Computed values

Al₄As₃InP₂ (I4̄m2) | DD-r2SCANH | calculated largest spacing between adjacent energy levels near the Fermi level: 2.185 eV | calculated energy gap between occupied and unoccupied states: 2.185 eV
CrIn₂S₆Sc (R3), neutral interstitial Li atom, 40-atom host supercell | HSE06 hybrid DFT | calculated largest spacing between adjacent energy levels near the Fermi level: 2.010 eV | calculated energy gap between occupied and unoccupied states: 0.000 eV | net μ_spin per cell: 13 μ_B | maximum local spin moment: 3.212 μ_B
AsGa₂In₄P₅ (Cm), neutral P monovacancy (site 5 of 5), 36-atom host supercell | r2SCAN+D3(BJ) | calculated largest spacing between adjacent energy levels near the Fermi level: 0.388 eV | calculated energy gap between occupied and unoccupied states: 0.000 eV
orthorhombic germanium(II) sulfide (Pnma), Sn substitutional on Ge, substitution level 1/16 | DFT-LDA | calculated largest spacing between adjacent energy levels near the Fermi level: 1.001 eV | calculated energy gap between occupied and unoccupied states: 1.001 eV [experimental value: undoped GeS (Pnma): band gap = 1.8 eV (300 K)]
In6GaP7 (Imm2), Pb substituting for In (site 3 of 3), 1 in 12 | r2SCAN meta-GGA | calculated largest spacing between adjacent energy levels near the Fermi level: 0.566 eV | calculated energy gap between occupied and unoccupied states: 0.000 eV
GeI₂Sr₄Te (P2/m) | HSE06 hybrid DFT | calculated largest spacing between adjacent energy levels near the Fermi level: 0.668 eV | calculated energy gap between occupied and unoccupied states: 0.668 eV
BBaF₅ (Pmn2₁), Al substitutional on B, substitution level 1/4 | PBEsol0 | calculated largest spacing between adjacent energy levels near the Fermi level: 10.02 eV | calculated energy gap between occupied and unoccupied states: 10.02 eV
ZnAs2 (I4122) | mTASK | calculated largest spacing between adjacent energy levels near the Fermi level: 1.151 eV | calculated energy gap between occupied and unoccupied states: 1.151 eV [experimental value: ZnAs2 (monoclinic, P21/c): band gap = 1.05 eV (exciton optical spectroscopy)]
zinc-blende magnesium selenide (F4̄3m), Si substitutional on Mg, 6.25% Si substitution | DD-r2SCANH | calculated largest spacing between adjacent energy levels near the Fermi level: 2.727 eV | calculated energy gap between occupied and unoccupied states: 2.727 eV [experimental value: undoped MgSe (zincblende, F-43m): band gap = 4.0 eV]
Cl₂H₄O₂V (C2/m), Br substitutional on Cl, substitution level 1/10 | HSE06 hybrid DFT (remark: not the ground state; doubtful: it relaxed to a cell whose proportions differ from the given one's by over 8%) | calculated largest spacing between adjacent energy levels near the Fermi level: 3.752 eV | calculated energy gap between occupied and unoccupied states: 3.752 eV | net μ_spin per cell: 15 μ_B | maximum local spin moment: 2.437 μ_B
La₄O₉Sr₃ (R3) | r2SCAN+D4 | calculated largest spacing between adjacent energy levels near the Fermi level: 3.543 eV | calculated energy gap between occupied and unoccupied states: 3.543 eV
triclinic bismuth orthotantalate | DD-RSH-CAM | calculated largest spacing between adjacent energy levels near the Fermi level: 4.859 eV | calculated energy gap between occupied and unoccupied states: 4.859 eV [experimental value: band gap = 2.77 eV (powder, UV-visible diffuse reflectance)]
cubic calcium difluoride | GW (G0W0 from r2SCAN) | calculated largest spacing between adjacent energy levels near the Fermi level: 10.67 eV | calculated energy gap between occupied and unoccupied states: 10.67 eV [experimental value: band gap = 12.1 eV (bulk)]
coesite (SiO2) (C2/c), Ir substituting for Si (site 2 of 2), 1 in 8 | HSE06 hybrid DFT | calculated largest spacing between adjacent energy levels near the Fermi level: 2.370 eV | calculated energy gap between occupied and unoccupied states: 2.370 eV | net μ_spin per cell: 1 μ_B | maximum local spin moment: 0.497 μ_B [experimental value: undoped SiO2 (amorphous, fused silica): band gap = 8.7 eV]
inverse spinel NiFe2O4 (Imma), Ga substituting for Ni, 1 in 4 | r2SCAN meta-GGA | calculated largest spacing between adjacent energy levels near the Fermi level: 0.467 eV | calculated energy gap between occupied and unoccupied states: 0.000 eV
wurtz-stannite Ag₂CdS₄Si, Se substitutional on Cd, substitution level 1/4 | DFT (PBEsol) | calculated largest spacing between adjacent energy levels near the Fermi level: 1.180 eV | calculated energy gap between occupied and unoccupied states: 1.180 eV [experimental value: undoped Ag2CdS4Si (Pmn21): band gap = 2.56 eV (powder, diffuse reflectance)]
FeLaO₆SnSr (Pc), Mn substitutional on Fe, substitution level 1/4 | r2SCAN+rVV10 (remark: not the ground state) | calculated largest spacing between adjacent energy levels near the Fermi level: 0.608 eV | calculated energy gap between occupied and unoccupied states: 0.599 eV
disilver carbonate (Ag₂CO₃) (P2₁/m) | DD-r2SCANH | calculated largest spacing between adjacent energy levels near the Fermi level: 2.767 eV | calculated energy gap between occupied and unoccupied states: 2.767 eV [experimental value: band gap = 2.36 eV (monoclinic, powder, UV-vis diffuse reflectance)]
Mo₂S₅TeW, sheet | HSE06 hybrid DFT | calculated largest spacing between adjacent energy levels near the Fermi level: 2.102 eV | calculated energy gap between occupied and unoccupied states: 2.102 eV
beta-KP₂SbSe₆, neutral Se monovacancy (site 3 of 6), 40-atom host supercell | EV93 | calculated largest spacing between adjacent energy levels near the Fermi level: 1.732 eV | calculated energy gap between occupied and unoccupied states: 1.732 eV
Ba₃Br₂Fe₂O₅ (I2₁3), F substitutional on O (4-fold site), substitution level 1/10 | PBE0 (remark: not the ground state; doubtful) | calculated largest spacing between adjacent energy levels near the Fermi level: 2.080 eV
Ga₂In₂O₈Sn (C2/m) | HSE06 hybrid DFT | calculated largest spacing between adjacent energy levels near the Fermi level: 3.265 eV | calculated energy gap between occupied and unoccupied states: 3.265 eV
gamma-tellurium(IV) oxide | optB88-vdW | calculated largest spacing between adjacent energy levels near the Fermi level: 3.102 eV | calculated energy gap between occupied and unoccupied states: 3.102 eV [experimental value: TeO2 (α, P41212): optical gap = 3.75 eV]
silver aluminum ditelluride (AgAlTe₂) (I4̄2d), Ti substitutional on Al, substitution level 1/8 | HSE06 hybrid DFT | calculated largest spacing between adjacent energy levels near the Fermi level: 1.827 eV | calculated energy gap between occupied and unoccupied states: 1.827 eV | net μ_spin per cell: 1 μ_B | maximum local spin moment: 0.926 μ_B [experimental value: undoped AgAlTe2 (I-42d): band gap = 2.27 eV]